DFT results

Within optB86b-vdW, rhombohedral Sb2Te3 is found to have a P-wave velocity of 3.18 km/s, a transverse elastic wave velocity of 1.86 km/s and a Debye temperature T_D of 184 K. Experiment gives it a longitudinal speed of sound of 2.95 km/s (polycrystal, 300 K, resonant ultrasound), a transverse speed of sound of 1.75 km/s (polycrystal, 300 K, resonant ultrasound) and a Debye temperature of 160 K (trigonal, 80 K).